TmBiTe3 in R-3m | r²SCAN+U+rVV10 | volume 34.3 Å^3/atom
Lu7FeW8O32 in P1 | r²SCAN+U | volume 11.8 Å^3/atom
D03 Fe3Ga in Fm-3m | r²SCAN | volume 12.2 Å^3/atom; vs observed: Fe3Ga (Pm-3m): volume = 12.45 Å³/atom (diffraction)
monoclinic AgMgGaSe₃ in P2₁ | HSE06 | volume 25.6 Å^3/atom